Relaxed structures from a DFT study of interstitial Pt in HfSiO4 (I41/amd)

They can include metastable forms and reference structures, such as a clean host or a free molecule. Learned potentials proposed many of the starting structures, and made any amorphous part.

A periodic cell (Hf16O64PtSi16, charge -2), relaxed in HSE06 with forces of up to 0.14 eV/Å left:
97
Lattice="6.5812 -6.5812 5.9708 6.5812 6.5812 5.9708 -6.5812 -6.5812 5.9708" pbc="T T T"
O -1.215 -1.702 2.653
O 1.21 -1.657 2.687
Si -0.026 -1.657 3.732
Hf 3.345 1.695 3.739
O 3.331 -2.846 4.114
O 3.315 -0.441 4.149
O -0.026 -2.856 4.814
O -0.022 -0.438 4.799
Hf 0.056 -4.912 5.215
Si 3.301 -1.662 5.215
O -2.068 -4.953 5.649
O 4.496 -5.047 5.643
O 2.083 -4.711 5.584
O 4.558 1.598 5.64
O -4.512 -4.973 5.653
O 2.155 1.41 5.675
O 2.078 -1.671 6.276
O 4.511 -1.718 6.291
O 2.614 -6.865 6.377
Si 3.236 -5.264 6.712
Si -3.288 -4.961 6.712
Hf 6.589 -1.662 6.749
Hf 0.002 -1.634 6.713
Hf 6.561 4.921 6.729
Si 3.392 1.524 6.762
O -0.002 -6.051 7.124
O 6.572 -3.744 7.139
O 6.592 2.837 7.138
O 6.629 -6.16 7.176
O 0.008 -3.67 7.165
O 6.598 0.415 7.155
O -3.282 -6.159 7.805
O 3.22 -3.867 7.76
O -3.28 -3.75 7.777
O 3.35 0.301 7.811
O 3.527 2.693 7.89
Hf 3.278 -8.168 8.109
O 3.736 -6.11 8.091
Hf -3.316 -8.23 8.233
Si 0.032 -4.875 8.231
Si 6.62 -4.936 8.238
Hf 3.295 -1.795 8.179
Si 6.594 1.63 8.217
O 1.195 -8.083 8.647
O 1.245 -1.655 8.627
O -1.152 -1.592 8.589
O 5.365 -1.634 8.604
O -1.23 -8.177 8.677
O 7.778 -1.702 8.68
O 1.24 -4.967 9.297
O -1.178 -4.943 9.292
O 7.842 -4.893 9.314
O 5.423 1.598 9.332
O 7.819 1.646 9.268
O 5.457 -4.907 9.358
Si 0.007 -8.202 9.732
Hf 3.349 -4.972 9.721
Si 6.542 -1.673 9.734
Si 0.027 -1.643 9.698
Hf 3.325 1.608 9.713
Hf 9.878 1.643 9.722
O 10.117 -2.815 10.017
O 9.912 -0.438 9.996
O 3.252 -9.481 10.138
O 3.293 -2.882 10.117
O 3.28 -0.461 10.143
O 3.226 -7.025 10.216
O 6.277 -2.906 10.736
O 0.015 -9.45 10.766
O -0.008 -7.02 10.835
O 0.036 -2.874 10.75
O 0.043 -0.437 10.78
O 6.551 -0.438 10.798
Hf -0.022 -11.534 11.214
Si 3.264 -8.277 11.212
Hf 0.036 -4.938 11.204
Hf 6.556 -4.949 11.202
Si 3.251 -1.671 11.196
Si 9.834 -1.514 11.245
O 4.5 -4.981 11.622
O 2.073 -4.912 11.645
Pt 8.357 -2.867 12.147
O 11.182 -1.664 12.222
O 2.064 -8.288 12.313
O 4.501 -8.264 12.273
O 2.047 -1.688 12.277
O 4.429 -1.647 12.31
Si 3.293 -4.945 12.7
Hf 6.444 -1.485 12.756
O 6.594 -6.154 13.107
O 6.432 -3.743 13.137
O 3.289 -6.16 13.746
O 3.318 -3.729 13.77
Hf 3.322 -8.249 14.21
Si 6.571 -4.958 14.199
O 7.812 -4.937 15.232
O 5.38 -4.966 15.289

A periodic cell (Hf16O64PtSi16, charge -3, net moment 1 μB), relaxed in HSE06 with forces of up to 0.20 eV/Å left:
97
Lattice="6.5812 -6.5812 5.9708 6.5812 6.5812 5.9708 -6.5812 -6.5812 5.9708" pbc="T T T"
O -1.201 -1.699 2.652
O 1.223 -1.659 2.686
Si -0.013 -1.649 3.738
Hf 3.33 1.701 3.757
O 3.336 -2.856 4.125
O 3.342 -0.448 4.136
O -0.022 -2.863 4.811
O 0.015 -0.444 4.809
Hf 0.052 -4.917 5.226
Si 3.307 -1.66 5.212
O 2.08 -4.722 5.592
O 4.49 -5.064 5.653
O -4.515 -4.971 5.658
O -2.07 -4.954 5.655
O 2.203 1.304 5.679
O 4.583 1.609 5.652
O 2.091 -1.676 6.281
O 4.52 -1.708 6.281
O 2.592 -6.891 6.381
Si 3.229 -5.277 6.721
Si -3.291 -4.956 6.719
Hf 6.594 -1.661 6.746
Hf 0.005 -1.614 6.7
Hf 6.572 4.92 6.736
Si 3.406 1.522 6.769
O -0.004 -6.081 7.12
O 6.566 -3.742 7.128
O 6.586 2.842 7.141
O 6.63 -6.159 7.173
O 0.002 -3.676 7.167
O 6.612 0.416 7.151
O -3.294 -6.15 7.816
O 3.223 -3.868 7.755
O -3.276 -3.739 7.776
O 3.369 0.309 7.836
O 3.537 2.696 7.903
Hf 3.286 -8.193 8.067
O 3.721 -6.123 8.095
Hf -3.3 -8.223 8.238
Si 0.026 -4.898 8.221
Si 6.621 -4.932 8.235
Hf 3.297 -1.795 8.178
Si 6.594 1.632 8.217
O 1.214 -8.132 8.62
O -1.148 -1.571 8.586
O 1.248 -1.644 8.618
O 5.364 -1.586 8.57
O -1.218 -8.174 8.669
O 7.765 -1.737 8.689
O -1.184 -4.958 9.289
O 1.239 -4.974 9.288
O 5.454 -4.883 9.343
O 7.857 -4.884 9.287
O 5.424 1.591 9.335
O 7.821 1.654 9.266
Si 0.024 -8.213 9.71
Hf 3.36 -4.97 9.732
Si 6.513 -1.665 9.735
Si 0.031 -1.64 9.693
Hf 3.325 1.611 9.721
Hf 9.872 1.637 9.731
O 10.172 -2.806 10.006
O 9.884 -0.444 10.004
O 3.258 -2.873 10.109
O 3.258 -9.477 10.15
O 3.292 -0.456 10.15
O 3.21 -6.997 10.254
O 0.041 -2.875 10.741
O 6.042 -2.81 10.745
O 0.017 -9.455 10.758
O 0.018 -7.028 10.819
O 0.065 -0.437 10.779
O 6.589 -0.415 10.783
Hf -0.026 -11.539 11.219
Si 3.267 -8.266 11.217
Hf 0.04 -4.94 11.192
Hf 6.57 -4.878 11.209
Si 3.261 -1.671 11.201
Si 9.829 -1.534 11.253
O 4.477 -4.938 11.623
O 2.055 -4.895 11.66
Pt 8.391 -2.983 12.052
O 11.204 -1.636 12.205
O 2.066 -8.293 12.322
O 4.506 -8.26 12.278
O 2.047 -1.689 12.275
O 4.419 -1.607 12.337
Si 3.286 -4.931 12.705
Hf 6.478 -1.563 12.702
O 6.596 -6.14 13.117
O 6.337 -3.718 13.199
O 3.286 -6.155 13.749
O 3.305 -3.724 13.789
Hf 3.323 -8.249 14.212
Si 6.551 -4.948 14.21
O 7.806 -4.926 15.236
O 5.373 -5.001 15.319

A periodic cell (Hf16O64PtSi16, charge -4), relaxed in HSE06 with forces of up to 0.11 eV/Å left:
97
Lattice="6.5812 -6.5812 5.9708 6.5812 6.5812 5.9708 -6.5812 -6.5812 5.9708" pbc="T T T"
O 1.283 -1.669 2.687
Si -0.079 -1.776 3.685
Hf 3.28 1.628 3.722
O 3.324 -2.879 4.135
O 3.304 -0.446 4.155
O -0.021 -2.927 4.895
O 0.331 -0.581 4.947
Hf -0.021 -5.064 5.143
Si 3.299 -1.67 5.213
O 4.478 -5 5.649
O 2.065 -4.93 5.588
O -4.433 -4.842 5.571
O 2.098 1.581 5.615
O 4.514 1.678 5.644
O -2.054 -4.967 5.651
O 2.148 -1.762 6.343
O 4.527 -1.637 6.263
Si 3.252 -4.968 6.703
Si -3.282 -4.933 6.702
Hf 0.027 -1.675 6.677
Si 3.287 1.606 6.695
Hf 6.561 -1.537 6.771
O 7.01 2.86 6.841
Hf 6.608 4.982 6.816
O 6.913 -6.022 6.967
O 6.561 -3.674 7.019
O 0.018 -6.173 7.091
O 6.514 0.599 7.144
O -0.01 -3.747 7.154
O 3.021 -6.169 7.75
O -3.277 -6.158 7.76
O -3.257 -3.724 7.779
O 3.305 -3.747 7.781
O 3.261 0.395 7.761
O 3.241 2.802 7.784
Hf 3.271 -8.287 8.209
Hf -3.301 -8.231 8.192
Si -0.013 -4.971 8.186
Si 6.503 -4.824 8.23
Hf 3.311 -1.653 8.195
Si 6.49 2.001 8.186
O 5.784 3.653 8.507
O -1.239 -8.17 8.642
O 1.191 -8.237 8.611
O 7.751 -1.775 8.628
O -1.257 -1.62 8.594
O 1.2 -1.625 8.606
O 5.341 -1.47 8.578
Pt 5.207 -6.591 8.94
O -1.239 -5.013 9.243
O 7.865 -4.933 9.227
O 1.191 -4.947 9.274
O 5.341 1.449 9.307
O 7.751 1.755 9.258
O 5.786 -3.673 9.378
Si -0.013 -8.213 9.699
Hf 3.27 -4.899 9.678
Si 6.491 -2.021 9.7
Si -0.036 -1.636 9.666
Hf 3.311 1.631 9.691
Hf 9.833 1.639 9.682
O 3.305 -9.438 10.105
O 3.019 -7.016 10.136
O 9.901 -2.866 10.124
O 3.241 -2.825 10.101
O 9.846 -0.45 10.115
O 3.261 -0.417 10.124
O -0.011 -9.437 10.73
O -0.065 -2.891 10.65
O 6.515 -0.62 10.741
O -0.035 -0.441 10.748
O 0.017 -7.011 10.794
O 7.01 -2.881 11.045
Hf 6.607 -5.004 11.069
Hf 0.028 -11.509 11.208
Si 3.252 -8.217 11.182
Hf 0.046 -4.916 11.184
Si 9.906 -1.657 11.206
Si 3.287 -1.628 11.19
O 2.156 -4.989 11.538
O 4.542 -4.918 11.568
O 4.478 -8.183 12.236
O 4.514 -1.7 12.241
O 2.064 -8.255 12.297
O 11.124 -1.685 12.287
O 2.098 -1.603 12.27
O 8.738 -1.614 12.319
Si 3.324 -4.946 12.65
Hf 6.627 -1.687 12.672
O 6.547 -6.162 13.108
O 6.516 -3.712 13.206
O 3.265 -6.153 13.741
O 3.32 -3.737 13.732
Hf 3.251 -8.242 14.172
Si 6.545 -4.967 14.19
O 7.781 -4.977 15.25
O 5.324 -4.984 15.263

A periodic cell (Hf16O64PtSi16, charge +4), relaxed in DD-RSH-CAM with forces of up to 0.17 eV/Å left:
97
Lattice="6.5812 -6.5812 5.9708 6.5812 6.5812 5.9708 -6.5812 -6.5812 5.9708" pbc="T T T"
Pt 1.642 0.127 1.5
O -1.18 -1.711 2.632
O 1.276 -1.451 2.677
Si -0.023 -1.589 3.748
Hf 3.425 1.689 3.806
O 3.339 -0.451 4.124
O 3.336 -2.867 4.189
O 0.076 -2.818 4.769
O -0.031 -0.374 4.795
Hf 0.034 -4.924 5.197
Si 3.3 -1.626 5.248
O -2.087 -4.834 5.526
O 4.452 -4.969 5.635
O 2.077 1.636 5.552
O 4.501 1.67 5.642
O 2.069 -4.946 5.659
O -4.574 -5.088 6.103
O 2.085 -1.627 6.302
O 4.502 -1.62 6.315
Hf 6.349 4.753 6.604
Si 3.263 -4.935 6.742
Si -3.067 -4.821 6.738
Hf 0.004 -1.648 6.732
Hf 6.578 -1.625 6.734
Si 3.252 1.649 6.675
O -0.042 -6.134 7.12
O -0.011 -3.73 7.124
O 6.386 -3.731 7.071
O 6.599 0.429 7.122
O 6.63 2.825 7.116
O 6.304 -6.191 7.205
O -3.019 -6.191 7.733
O 3.328 -6.134 7.818
O 3.297 -3.73 7.814
O 3.265 0.454 7.759
O 3.255 2.854 7.752
O -3.1 -3.731 7.868
Hf 3.265 -8.208 8.235
Si 0.024 -4.934 8.196
Si 6.354 -4.822 8.2
Hf 3.282 -1.648 8.206
Si 6.611 1.618 8.195
Hf -3.062 -8.409 8.335
O 1.242 -8.195 8.626
O 5.357 -1.665 8.65
O 7.767 -1.693 8.619
O -1.216 -1.62 8.624
O 1.201 -1.627 8.637
O -1.121 -8.271 8.655
O 7.861 -5.087 8.835
O 5.394 1.654 9.234
O -1.165 -4.969 9.304
O 1.217 -4.945 9.28
O 7.791 1.634 9.291
O 5.374 -4.833 9.412
Hf 3.363 1.66 9.56
Si 0.086 -8.233 9.73
Hf 3.252 -4.925 9.741
Si 6.572 -1.663 9.711
Si -0.014 -1.626 9.691
Hf 9.836 1.594 9.731
O 3.244 -9.462 10.123
O 3.31 -7.031 10.129
O 9.815 -2.862 10.127
O 9.835 -0.453 10.117
O 3.317 -0.374 10.143
O 3.211 -2.819 10.169
O 0.053 -9.444 10.782
O 0.032 -7.034 10.792
O -0.05 -2.867 10.75
O 6.624 -2.88 10.787
O -0.053 -0.451 10.815
O 6.558 -0.449 10.78
Hf -0.139 -11.473 11.133
Si 3.296 -8.244 11.199
Hf 0.031 -4.988 11.179
Si 9.781 -1.652 11.18
Si 3.309 -1.59 11.19
Hf 6.504 -4.922 11.349
O 2.076 -4.947 11.618
O 4.474 -4.927 11.675
O 2.1 -8.274 12.29
O 4.511 -8.246 12.259
O 4.465 -1.711 12.307
O 10.988 -1.689 12.254
O 8.625 -1.614 12.283
O 2.011 -1.45 12.261
Si 3.257 -4.963 12.714
Hf 6.603 -1.626 12.675
O 6.602 -6.127 13.151
O 6.612 -3.727 13.157
O 3.268 -6.152 13.788
O 3.237 -3.757 13.793
Hf 3.29 -8.206 14.174
Si 6.615 -4.932 14.235
O 5.367 -4.911 15.267
O 7.791 -4.945 15.358

A periodic cell (Hf16O64PtSi16, charge +3, net moment 1 μB), relaxed in DD-RSH-CAM with forces of up to 0.24 eV/Å left:
97
Lattice="6.5812 -6.5812 5.9708 6.5812 6.5812 5.9708 -6.5812 -6.5812 5.9708" pbc="T T T"
Pt 1.662 0.175 1.518
O -1.207 -1.718 2.653
O 1.226 -1.683 2.683
Si -0.024 -1.652 3.753
Hf 3.407 1.692 3.788
O 3.306 -0.448 4.11
O 3.341 -2.864 4.184
O 0.02 -2.847 4.822
O -0.011 -0.405 4.775
Hf 0.043 -4.94 5.209
Si 3.293 -1.624 5.238
O -2.022 -4.822 5.55
O 4.476 -4.955 5.639
O 2.072 1.636 5.569
O 4.487 1.657 5.644
O 2.087 -4.94 5.658
O -4.474 -4.92 5.801
O 2.081 -1.632 6.297
O 4.496 -1.605 6.307
Si 3.283 -4.931 6.739
Si -3.102 -4.786 6.685
Hf 0.001 -1.664 6.736
Hf 6.577 -1.628 6.726
Si 3.249 1.648 6.695
Hf 6.39 4.767 6.66
O -0.018 -6.142 7.132
O 0.007 -3.732 7.148
O 6.433 -3.727 7.075
O 6.594 0.42 7.128
O 6.594 2.807 7.118
O 6.293 -6.178 7.217
O -2.986 -6.134 7.71
O 3.322 -6.131 7.816
O -3.152 -3.71 7.842
O 3.302 -3.725 7.812
O 3.254 0.452 7.777
O 3.249 2.853 7.771
Hf 3.266 -8.213 8.232
Si 0.022 -4.941 8.208
Si 6.366 -4.823 8.205
Hf 3.283 -1.638 8.206
Si 6.591 1.608 8.208
Hf -3.121 -8.392 8.312
O -1.148 -8.261 8.645
O 1.227 -8.206 8.627
O 5.361 -1.674 8.647
O 7.772 -1.683 8.621
O -1.211 -1.627 8.641
O 1.202 -1.625 8.645
O 7.848 -5.046 8.902
O 5.378 1.636 9.248
O -1.172 -4.951 9.309
O 1.213 -4.95 9.295
O 7.786 1.635 9.291
O 5.36 -4.829 9.401
Hf 3.327 1.666 9.63
Si 0.056 -8.228 9.719
Hf 3.248 -4.922 9.736
Si 6.576 -1.672 9.71
Si -0.007 -1.628 9.71
Hf 9.848 1.605 9.739
O 3.26 -9.433 10.122
O 3.298 -7.015 10.132
O 9.831 -2.86 10.132
O 3.329 -0.39 10.143
O 9.846 -0.449 10.128
O 3.213 -2.825 10.168
O 0.03 -9.435 10.775
O 0.017 -7.028 10.786
O -0.027 -2.861 10.776
O 6.627 -2.892 10.778
O 6.562 -0.464 10.784
O -0.028 -0.446 10.825
Hf -0.086 -11.474 11.131
Si 3.291 -8.225 11.203
Hf 0.016 -4.977 11.19
Si 9.807 -1.651 11.192
Si 3.312 -1.599 11.196
Hf 6.515 -4.943 11.313
O 2.072 -4.942 11.628
O 4.473 -4.941 11.666
O 2.092 -8.246 12.286
O 4.502 -8.226 12.272
O 4.477 -1.718 12.302
O 11.011 -1.687 12.266
O 8.636 -1.625 12.283
O 2.043 -1.466 12.281
Si 3.261 -4.965 12.713
Hf 6.601 -1.636 12.678
O 6.582 -6.137 13.129
O 6.59 -3.738 13.135
O 3.27 -6.15 13.792
O 3.257 -3.761 13.791
Hf 3.288 -8.204 14.186
Si 6.593 -4.94 14.211
O 5.366 -4.926 15.266
O 7.779 -4.945 15.311

A periodic cell (Hf16O64PtSi16, charge +2), relaxed in DD-RSH-CAM with forces of up to 0.26 eV/Å left:
97
Lattice="6.5812 -6.5812 5.9708 6.5812 6.5812 5.9708 -6.5812 -6.5812 5.9708" pbc="T T T"
O -1.2 -1.708 2.636
O 1.214 -1.422 2.613
Si -0.027 -1.581 3.727
Hf 3.31 1.687 3.815
O 3.279 -2.851 4.137
O 3.285 -0.438 4.106
O 0.081 -2.814 4.751
O -0.044 -0.389 4.799
Hf 0.036 -4.911 5.198
Si 3.28 -1.627 5.211
O -2.066 -4.822 5.546
O 2.069 -4.95 5.632
O 4.452 -4.93 5.617
O 4.494 1.639 5.645
O 2.092 1.632 5.651
O -4.542 -5.001 5.946
O 2.079 -1.621 6.288
O 4.489 -1.637 6.28
Hf 6.463 4.784 6.623
Si 3.26 -4.947 6.718
Si -3.096 -4.818 6.728
Hf -0.002 -1.626 6.719
Hf 6.572 -1.63 6.724
Si 3.29 1.632 6.723
O -0.038 -6.122 7.121
O -0.024 -3.716 7.119
O 6.499 -3.705 7.124
O 6.59 0.428 7.116
O 6.581 2.817 7.115
O 6.239 -6.102 7.196
Pt -4.988 -6.359 7.363
O -3.029 -6.168 7.695
O 3.285 -6.151 7.79
O 3.267 -3.737 7.77
O 3.298 0.432 7.804
O 3.289 2.833 7.797
O -3.19 -3.721 7.857
Hf -3.16 -8.38 8.221
Hf 3.268 -8.229 8.221
Si -0.016 -4.921 8.199
Hf 3.284 -1.677 8.2
Si 6.59 1.616 8.193
Si 6.472 -4.798 8.288
O -1.175 -8.258 8.635
O 1.215 -8.214 8.626
O 7.774 -1.653 8.637
O -1.216 -1.602 8.621
O 1.201 -1.644 8.634
O 5.365 -1.624 8.626
O -1.216 -4.946 9.29
O 1.187 -4.934 9.275
O 5.385 1.633 9.251
O 7.791 1.649 9.266
O 5.301 -4.858 9.35
O 7.7 -4.762 9.372
Hf 3.334 1.614 9.631
Si 0.031 -8.233 9.708
Hf 3.252 -4.952 9.708
Si -0.014 -1.631 9.69
Si 6.565 -1.621 9.709
Hf 9.852 1.613 9.707
O 3.231 -9.481 10.135
O 3.295 -7.057 10.115
O 3.318 -2.871 10.066
O 9.85 -2.848 10.14
O 9.854 -0.442 10.127
O 3.257 -0.442 10.187
O -0.073 -2.869 10.741
O 0.011 -9.44 10.774
O 0.007 -7.032 10.775
O 6.548 -2.803 10.815
O -0.01 -0.453 10.813
O 6.572 -0.404 10.769
Hf -0.119 -11.475 11.165
Si 3.281 -8.258 11.196
Hf 0.005 -4.97 11.162
Hf 6.554 -4.885 11.247
Si 3.288 -1.72 11.187
Si 9.827 -1.643 11.198
O 2.074 -4.959 11.61
O 4.481 -4.949 11.638
O 2.083 -1.937 12.238
O 2.086 -8.257 12.286
O 4.498 -8.259 12.256
O 4.491 -1.704 12.277
O 11.03 -1.678 12.268
O 8.641 -1.634 12.279
Si 3.276 -4.977 12.688
Hf 6.585 -1.622 12.678
O 6.607 -6.131 13.129
O 6.608 -3.72 13.139
O 3.27 -6.168 13.77
O 3.303 -3.795 13.797
Hf 3.282 -8.211 14.191
Si 6.611 -4.932 14.205
O 5.382 -4.932 15.266
O 7.79 -4.943 15.328

A periodic cell (Hf16O64PtSi16, charge +1, net moment 1 μB), relaxed in DD-RSH-CAM with forces of up to 0.20 eV/Å left:
97
Lattice="6.5812 -6.5812 5.9708 6.5812 6.5812 5.9708 -6.5812 -6.5812 5.9708" pbc="T T T"
O -1.213 -1.703 2.651
O 1.202 -1.689 2.658
Si -0.022 -1.65 3.738
Hf 3.303 1.682 3.792
O 3.297 -2.851 4.149
O 3.265 -0.438 4.105
O 0.015 -2.845 4.813
O -0.015 -0.422 4.781
Hf 0.036 -4.928 5.211
Si 3.279 -1.626 5.213
O 2.08 -4.943 5.638
O 4.461 -4.909 5.61
O -2.019 -4.831 5.577
O 4.485 1.632 5.645
O -4.432 -4.846 5.673
O 2.086 1.63 5.659
O 2.078 -1.63 6.29
O 4.487 -1.623 6.284
Si 3.278 -4.938 6.717
Si -3.139 -4.806 6.689
Hf -0.005 -1.642 6.719
Hf 6.572 -1.638 6.719
Si 3.285 1.633 6.732
Hf 6.479 4.8 6.665
O -0.016 -6.133 7.135
O -0.005 -3.721 7.146
O 6.537 -3.711 7.123
O 6.59 0.419 7.127
O 6.554 2.803 7.112
O 6.17 -6.101 7.175
Pt -5.01 -6.329 7.353
O -3.009 -6.113 7.712
O 3.285 -6.144 7.787
O -3.229 -3.701 7.83
O 3.28 -3.73 7.775
O 3.291 0.433 7.811
O 3.281 2.84 7.8
Hf -3.211 -8.353 8.224
Hf 3.273 -8.227 8.221
Si -0.009 -4.93 8.211
Hf 3.285 -1.659 8.205
Si 6.579 1.613 8.203
Si 6.503 -4.835 8.271
O -1.191 -8.251 8.634
O 1.208 -8.222 8.63
O 7.776 -1.655 8.64
O -1.215 -1.616 8.629
O 1.201 -1.645 8.639
O 5.369 -1.637 8.626
O -1.209 -4.936 9.3
O 1.193 -4.94 9.288
O 5.322 -4.867 9.343
O 5.378 1.627 9.264
O 7.789 1.652 9.27
O 7.708 -4.749 9.394
Si 0.014 -8.234 9.705
Hf 3.265 -4.944 9.705
Si -0.012 -1.637 9.701
Si 6.567 -1.634 9.711
Hf 3.308 1.64 9.678
Hf 9.861 1.627 9.712
O 3.271 -9.434 10.115
O 3.286 -7.028 10.12
O 3.316 -2.867 10.077
O 9.856 -2.849 10.136
O 9.857 -0.44 10.132
O 3.269 -0.446 10.175
O -0.002 -9.439 10.773
O 0 -7.031 10.774
O -0.057 -2.867 10.757
O 6.541 -2.812 10.818
O -0.006 -0.453 10.81
O 6.575 -0.419 10.772
Hf -0.078 -11.487 11.166
Si 3.283 -8.231 11.196
Hf -0.003 -4.965 11.177
Hf 6.558 -4.906 11.23
Si 3.292 -1.706 11.189
Si 9.833 -1.646 11.201
O 2.071 -4.944 11.619
O 4.478 -4.95 11.631
O 2.087 -1.9 12.245
O 2.081 -8.237 12.277
O 4.491 -8.233 12.266
O 4.487 -1.686 12.282
O 11.033 -1.682 12.273
O 8.64 -1.638 12.276
Si 3.276 -4.967 12.69
Hf 6.578 -1.633 12.686
O 6.586 -6.142 13.114
O 6.587 -3.73 13.127
O 3.269 -6.16 13.771
O 3.314 -3.783 13.794
Hf 3.282 -8.208 14.192
Si 6.591 -4.942 14.191
O 5.377 -4.946 15.264
O 7.781 -4.95 15.286

A periodic cell (Hf16O64PtSi16), relaxed in DD-RSH-CAM with forces of up to 0.23 eV/Å left:
97
Lattice="6.5812 -6.5812 5.9708 6.5812 6.5812 5.9708 -6.5812 -6.5812 5.9708" pbc="T T T"
Pt 1.644 0.285 1.491
O -1.191 -1.655 2.639
O 1.203 -1.899 2.683
Si -0.002 -1.682 3.733
Hf 3.292 1.679 3.761
O 3.261 -0.442 4.122
O 3.331 -2.854 4.165
O -0.041 -2.847 4.846
O 0.037 -0.43 4.757
Hf 0.004 -4.924 5.23
Si 3.291 -1.628 5.223
O -4.418 -4.608 5.47
O -2.064 -4.889 5.606
O 2.085 -4.926 5.641
O 4.487 -4.913 5.617
O 4.486 1.63 5.631
O 2.086 1.628 5.668
O 2.085 -1.641 6.294
O 4.497 -1.609 6.294
Si 3.296 -4.921 6.709
Si -3.286 -4.823 6.651
Hf -0.002 -1.636 6.715
Hf 6.583 -1.632 6.713
Si 3.294 1.639 6.724
Hf 6.53 4.825 6.687
O -0.002 -6.126 7.142
O -0.005 -3.715 7.15
O 6.553 -3.694 7.122
O 6.599 0.424 7.135
O 6.532 2.802 7.101
O 6.263 -6.1 7.16
O -2.975 -6.1 7.764
O 3.293 -6.126 7.783
O -3.262 -3.695 7.802
O 3.297 -3.715 7.775
O 3.307 0.44 7.802
O 3.301 2.858 7.78
Hf -3.24 -8.338 8.238
Hf 3.298 -8.206 8.206
Si -0.005 -4.921 8.216
Hf 3.293 -1.636 8.211
Si 6.589 1.625 8.209
Si 6.577 -4.823 8.274
O -1.186 -8.238 8.629
O 1.219 -8.218 8.629
O -1.206 -1.61 8.631
O 1.207 -1.641 8.631
O 5.376 -1.62 8.629
O 7.784 -1.645 8.642
O -1.196 -4.913 9.308
O 1.206 -4.926 9.284
O 5.355 -4.889 9.319
O 5.392 1.644 9.279
O 7.798 1.659 9.274
O 7.71 -4.607 9.455
Si 0.017 -8.223 9.699
Hf 3.287 -4.923 9.694
Si 0 -1.629 9.702
Si 6.572 -1.621 9.714
Hf 9.875 1.633 9.716
Hf 3.307 1.688 9.674
O 3.359 -9.366 10.062
O 3.287 -6.986 10.12
O 3.332 -2.847 10.079
O 9.886 -2.843 10.129
O 9.865 -0.436 10.126
O 3.254 -0.43 10.169
O -0.014 -9.424 10.767
O 0.007 -7.018 10.769
O -0.04 -2.854 10.759
O 6.513 -2.785 10.833
O 0.029 -0.442 10.803
O 6.585 -0.405 10.775
Hf -0.002 -11.484 11.165
Si 3.3 -8.202 11.182
Hf -0.002 -4.948 11.18
Hf 6.565 -4.893 11.221
Si 3.293 -1.682 11.192
Si 9.855 -1.641 11.197
O 2.074 -4.922 11.621
O 4.48 -4.938 11.616
O 2.088 -1.898 12.242
O 2.088 -8.226 12.253
O 4.496 -8.202 12.267
O 4.483 -1.654 12.286
O 11.059 -1.657 12.267
O 8.653 -1.636 12.267
Si 3.283 -4.956 12.686
Hf 6.574 -1.625 12.689
O 6.566 -6.141 13.093
O 6.571 -3.723 13.115
O 3.273 -6.157 13.76
O 3.34 -3.78 13.794
Hf 3.29 -8.213 14.184
Si 6.578 -4.943 14.171
O 7.787 -4.953 15.228
O 5.386 -4.951 15.264

A periodic cell (Hf16O64PtSi16, charge -1, net moment 1 μB), relaxed in DD-RSH-CAM with forces of up to 0.14 eV/Å left:
97
Lattice="6.5812 -6.5812 5.9708 6.5812 6.5812 5.9708 -6.5812 -6.5812 5.9708" pbc="T T T"
Pt 1.645 0.096 1.492
O -1.192 -1.638 2.641
O 1.207 -1.962 2.718
Si -0.001 -1.694 3.736
Hf 3.309 1.675 3.736
O 3.332 -2.845 4.168
O 3.281 -0.434 4.153
O 0.045 -0.447 4.768
O -0.073 -2.855 4.855
Hf -0.032 -4.927 5.241
Si 3.295 -1.632 5.233
O -4.452 -4.634 5.478
O -2.109 -4.914 5.613
O 2.053 -4.922 5.648
O 4.44 -4.856 5.574
O 4.492 1.635 5.641
O 2.086 1.632 5.681
O 2.085 -1.651 6.299
O 4.501 -1.616 6.305
Si -3.339 -4.895 6.694
Si 3.281 -4.915 6.697
Hf -0.005 -1.636 6.711
Hf 6.59 -1.641 6.722
Si 3.298 1.642 6.729
Hf 6.512 4.862 6.673
O 6.092 -6.005 7.055
O 6.611 -3.68 7.143
O 6.596 0.427 7.142
O 6.528 2.808 7.105
O 0.007 -6.125 7.157
O -0.016 -3.717 7.15
O 3.283 -6.125 7.768
O -3.32 -3.68 7.781
O 3.306 -3.717 7.775
O 3.307 0.438 7.803
O 3.302 2.861 7.786
O -2.801 -6.005 7.87
Hf 3.303 -8.205 8.202
Si 0.01 -4.915 8.228
Si 6.629 -4.894 8.23
Hf 3.296 -1.637 8.214
Si 6.579 1.633 8.211
Hf -3.222 -8.3 8.252
O -1.165 -8.233 8.632
O 1.232 -8.217 8.636
O 1.206 -1.652 8.626
O -1.21 -1.617 8.619
O 5.378 -1.614 8.631
O 7.786 -1.624 8.65
O 1.238 -4.922 9.277
O 5.401 -4.914 9.312
O 5.378 1.646 9.283
O 7.783 1.656 9.281
O -1.149 -4.856 9.351
O 7.744 -4.634 9.447
Si 0.03 -8.216 9.707
Hf 3.325 -4.926 9.684
Si -0.004 -1.632 9.691
Si 6.572 -1.619 9.715
Hf 3.286 1.684 9.7
Hf 9.861 1.651 9.704
O 3.353 -9.367 10.068
O 3.299 -6.988 10.114
O 3.363 -2.855 10.07
O 9.887 -2.833 10.119
O 9.858 -0.425 10.125
O 3.246 -0.446 10.157
O -0.015 -9.414 10.776
O 0.014 -7.007 10.771
O -0.04 -2.845 10.757
O 6.519 -2.786 10.828
O 0.01 -0.435 10.772
O 6.573 -0.406 10.781
Hf -0.02 -11.488 11.189
Si 3.3 -8.2 11.181
Hf 0.012 -4.93 11.193
Hf 6.586 -4.897 11.195
Si 3.293 -1.693 11.189
Si 9.842 -1.635 11.188
O 2.089 -4.925 11.614
O 4.494 -4.935 11.612
O 2.086 -8.205 12.246
O 2.084 -1.961 12.208
O 4.494 -8.196 12.264
O 11.037 -1.652 12.263
O 4.483 -1.637 12.284
O 8.64 -1.636 12.26
Si 3.294 -4.948 12.684
Hf 6.57 -1.625 12.693
O 6.566 -6.143 13.092
O 6.571 -3.72 13.109
O 3.276 -6.154 13.754
O 3.344 -3.773 13.791
Hf 3.282 -8.221 14.175
Si 6.574 -4.94 14.167
O 7.786 -4.949 15.215
O 5.381 -4.946 15.255
